First-principles data

* monoclinic HfGeSi<sub>2</sub>O<sub>8</sub> (space group C2, monoclinic): r2SCAN ρ<sub>calc</sub> 3.657 g/cm3, nearest-neighbor distance averaged over all atoms 1.656 Å, lattice parameter a 7.382 Å, b-axis length 7.348 Å, c lattice constant 7.289 Å, angle between the a and c axes of the conventional cell 90.97 °
* MnZn5O6 (space group Cm): PBE (remark: not the ground state) ρ<sub>calc</sub> 5.282 g/cm3, nearest-neighbor distance averaged over all atoms 2.004 Å, lattice parameter a 12.09 Å, b-axis length 3.294 Å, c lattice constant 7.804 Å, angle between the a and c axes of the conventional cell 104.8 °
* hexagonal HfNbP<sub>2</sub> (space group P6<sub>3</sub>mc, hexagonal): PBEsol ρ<sub>calc</sub> 8.295 g/cm3, nearest-neighbor distance averaged over all atoms 2.510 Å
* β-Mg3As2 (space group P-3m1): PBE ρ<sub>calc</sub> 3.425 g/cm3, nearest-neighbor distance averaged over all atoms 2.687 Å, lattice parameter a 4.296 Å, c lattice constant 6.759 Å, average nearest-neighbor distance at the 7-coordinate As site 2.778 Å; vs lab value: a = 4.26, c = 6.738 Å (hexagonal high-temperature modification); Mg3As2 (phase not stated): density 3.148 g/cm³ (298 K)
* hexagonal TaP (space group P-6m2, hexagonal): r2SCAN ρ<sub>calc</sub> 11.13 g/cm3, nearest-neighbor distance averaged over all atoms 2.533 Å, lattice parameter a 3.318 Å, c lattice constant 3.315 Å, average nearest-neighbor distance at the 6-coordinate Ta site 2.533 Å; vs lab value: TaP (I41md): density 11.1 g/cm³ (given as specific gravity)
* Cd2GeSiO6 (space group R3): PBEsol ρ<sub>calc</sub> 6.416 g/cm3, nearest-neighbor distance averaged over all atoms 1.897 Å, lattice parameter a 5.019 Å, c lattice constant 15.01 Å, average nearest-neighbor distance at the 3-coordinate Cd site 2.188 Å
* ZrTiSi2 (space group P-6m2): PBE ρ<sub>calc</sub> 4.511 g/cm3, nearest-neighbor distance averaged over all atoms 2.554 Å, lattice parameter a 3.934 Å, c lattice constant 5.364 Å, average Si-site bond length (first coordination sphere) 2.468 Å
* trigonal ordered WReS<sub>2.5</sub>Se<sub>1.5</sub> (space group P3m1, trigonal): PBE+D3(BJ) ρ<sub>calc</sub> 8.627 g/cm3, nearest-neighbor distance averaged over all atoms 2.440 Å, lattice parameter a 3.230 Å, c lattice constant 24.23 Å, average nearest-neighbor distance at the 6-coordinate Re site 2.392 Å
* La2ZnZrO6 (space group Fm-3m): PBEsol ρ<sub>calc</sub> 6.754 g/cm3, nearest-neighbor distance averaged over all atoms 2.171 Å, lattice parameter a 8.050 Å, average nearest-neighbor distance at the 6-coordinate Zr site 2.026 Å
* Re4S5Se3 (space group Pm): PBE+D3(BJ) ρ<sub>calc</sub> 8.708 g/cm3, nearest-neighbor distance averaged over all atoms 2.420 Å, lattice parameter a 5.803 Å, b-axis length 3.062 Å, c lattice constant 12.26 Å, angle between the a and c axes of the conventional cell 90.10 °
* rhombohedral TlBi (space group R-3m, rhombohedral): PBEsol ρ<sub>calc</sub> 11.51 g/cm3, nearest-neighbor distance averaged over all atoms 3.453 Å, lattice parameter a 3.453 Å, c lattice constant 17.33 Å, shortest interatomic distance involving Bi 3.453 Å
* rocksalt InN (space group Fm-3m, cubic), -2.25% biaxial strain in the (001) plane: PBEsol ρ<sub>calc</sub> 8.776 g/cm3, nearest-neighbor distance averaged over all atoms 2.268 Å, shortest N nearest-neighbour distance 2.268 Å, longest N bond length in the first coordination shell 2.369 Å, strain along the (001) plane normal 2.084 %; vs lab value: unstrained InN (P63mc): density 6.88 g/cm³
* trigonal NbWS<sub>3</sub>Se (space group P3m1, trigonal): PBE+D3(BJ) ρ<sub>calc</sub> 6.720 g/cm3, nearest-neighbor distance averaged over all atoms 2.458 Å, lattice parameter a 3.260 Å, c lattice constant 12.13 Å, average nearest-neighbor distance at the 6-coordinate Nb site 2.458 Å
* hexagonal GaB<sub>5</sub>N<sub>3</sub>As<sub>3</sub> (space group P-6m2, hexagonal): rev-vdW-DF2 ρ<sub>calc</sub> 3.895 g/cm3, nearest-neighbor distance averaged over all atoms 1.829 Å, lattice parameter a 3.132 Å, c lattice constant 19.60 Å, average nearest-neighbor distance at the 3-coordinate As site 1.849 Å
* cubic ordered Cd<sub>0.75</sub>Zn<sub>0.25</sub>S (space group P-43m, cubic), -0.5% biaxial strain in the (001) plane: PBEsol ρ<sub>calc</sub> 4.763 g/cm3, nearest-neighbor distance averaged over all atoms 2.404 Å, shortest Zn nearest-neighbour distance 2.338 Å, longest Zn bond length in the first coordination shell 2.338 Å, strain along the (001) plane normal 0.701 %
* CsRb3I2Br2 (space group I4/mmm): PBE ρ<sub>calc</sub> 3.296 g/cm3, nearest-neighbor distance averaged over all atoms 3.634 Å, lattice parameter a 7.429 Å, c lattice constant 14.66 Å, average nearest-neighbor distance at the 6-coordinate I site 3.698 Å
* zincblende Si<sub>0.5</sub>Ge<sub>0.5</sub> (space group F-43m, cubic), -0.75% biaxial strain in the (001) plane: PBEsol ρ<sub>calc</sub> 3.974 g/cm3, nearest-neighbor distance averaged over all atoms 2.391 Å, shortest Si nearest-neighbour distance 2.391 Å, longest Si bond length in the first coordination shell 2.391 Å, strain along the (001) plane normal 0.559 %
* trigonal TaSi<sub>5</sub>C<sub>6</sub> (space group P3m1, trigonal): PBE ρ<sub>calc</sub> 4.886 g/cm3, nearest-neighbor distance averaged over all atoms 1.918 Å, lattice parameter a 3.134 Å, c lattice constant 15.72 Å, average nearest-neighbor distance at the 4-coordinate Ta site 2.075 Å
* rhombohedral ordered In<sub>0.4</sub>Sc<sub>0.6</sub>N (space group R-3m, rhombohedral): PBEsol ρ<sub>calc</sub> 6.146 g/cm3, nearest-neighbor distance averaged over all atoms 2.262 Å, lattice parameter a 3.222 Å, c lattice constant 39.18 Å, average nearest-neighbor distance at the 6-coordinate In site 2.307 Å
* HfPtSe4 (space group P2/m): PBE+D3(BJ) ρ<sub>calc</sub> 8.499 g/cm3, nearest-neighbor distance averaged over all atoms 2.575 Å, lattice parameter a 5.896 Å, b-axis length 3.741 Å, c lattice constant 6.112 Å, angle between the a and c axes of the conventional cell 92.17 °
* W3ZrSe8 (space group P-6m2): PBE+D3(BJ) ρ<sub>calc</sub> 8.469 g/cm3, nearest-neighbor distance averaged over all atoms 2.572 Å, lattice parameter a 3.364 Å, c lattice constant 25.50 Å, average nearest-neighbor distance at the 6-coordinate Zr site 2.638 Å
* rhombohedral BiGaAsSb (space group R3m, rhombohedral): PBEsol ρ<sub>calc</sub> 8.010 g/cm3, nearest-neighbor distance averaged over all atoms 2.870 Å, lattice parameter a 4.067 Å, c lattice constant 20.64 Å, average nearest-neighbor distance at the 6-coordinate Ga site 2.896 Å
* cubic GaAlO<sub>3</sub> (space group Pm-3m, cubic): PBE ρ<sub>calc</sub> 4.836 g/cm3, nearest-neighbor distance averaged over all atoms 1.990 Å, lattice parameter a 3.676 Å, average nearest-neighbor distance at the 12-coordinate Ga site 2.600 Å
* orthorhombic ordered Ge<sub>0.375</sub>Si<sub>0.625</sub> (space group Amm2, orthorhombic): PBEsol ρ<sub>calc</sub> 3.548 g/cm3, nearest-neighbor distance averaged over all atoms 2.373 Å, lattice parameter a 3.901 Å, b-axis length 7.797 Å, c lattice constant 11.03 Å, average nearest-neighbor distance at the 4-coordinate Ge site 2.407 Å
* cubic CsPbBr<sub>3</sub>: PBE ρ<sub>calc</sub> 4.436 g/cm3, nearest-neighbor distance averaged over all atoms 3.254 Å, lattice parameter a 6.010 Å, average nearest-neighbor distance at the 6-coordinate Pb site 3.005 Å; vs lab value: a = 5.874 Å (cubic perovskite); CsPbBr3 (orthorhombic, Pnma): density 4.87 g/cm³ (300 K)
* Cd2Sn2AsP3 (space group Pc): r2SCAN ρ<sub>calc</sub> 4.969 g/cm3, nearest-neighbor distance averaged over all atoms 2.523 Å, lattice parameter a 7.246 Å, b-axis length 8.452 Å, c lattice constant 8.449 Å, angle between the a and c axes of the conventional cell 125.5 °
* trigonal Ca<sub>2</sub>NCl (space group P-3m1, trigonal): PBE ρ<sub>calc</sub> 2.747 g/cm3, nearest-neighbor distance averaged over all atoms 2.588 Å, lattice parameter a 3.621 Å, c lattice constant 6.899 Å, average nearest-neighbor distance at the 6-coordinate Cl site 3.027 Å
* monoclinic ordered PtNiGe<sub>0.5</sub>Si<sub>0.5</sub> (space group Cm, monoclinic): PBEsol ρ<sub>calc</sub> 11.96 g/cm3, nearest-neighbor distance averaged over all atoms 2.364 Å, lattice parameter a 7.049 Å, b-axis length 3.892 Å, c lattice constant 12.32 Å, angle between the a and c axes of the conventional cell 92.13 °
* MgVHg6 (space group P-6m2): PBE ρ<sub>calc</sub> 12.09 g/cm3, nearest-neighbor distance averaged over all atoms 3.095 Å, lattice parameter a 6.288 Å, c lattice constant 5.130 Å, average nearest-neighbor distance at the 12-coordinate V site 3.132 Å
* alpha-PbO2-type MgH<sub>2</sub>: r2SCAN ρ<sub>calc</sub> 1.486 g/cm3, nearest-neighbor distance averaged over all atoms 1.903 Å, lattice parameter a 4.463 Å, b-axis length 5.388 Å, c lattice constant 4.891 Å, shortest interatomic distance involving Mg 1.903 Å; vs lab value: a = 4.521, b = 5.438, c = 4.934 Å (295 K, powder diffraction, on the paper's own axes); MgH2 (tetragonal, P42/mnm): density 1.45 g/cm³ (298 K)
* tetragonal Cu<sub>2</sub>PbNP (space group P4/mmm, tetragonal): PBE ρ<sub>calc</sub> 7.683 g/cm3, nearest-neighbor distance averaged over all atoms 2.259 Å, lattice parameter a 3.891 Å, c lattice constant 5.416 Å, average nearest-neighbor distance at the 2-coordinate Cu site 1.945 Å
* gamma-CuTi-type TiAg: PBEsol ρ<sub>calc</sub> 7.799 g/cm3, nearest-neighbor distance averaged over all atoms 2.811 Å, lattice parameter a 2.862 Å, c lattice constant 8.096 Å, average nearest-neighbor distance at the 12-coordinate Ag site 2.884 Å; vs lab value: a = 2.903 Å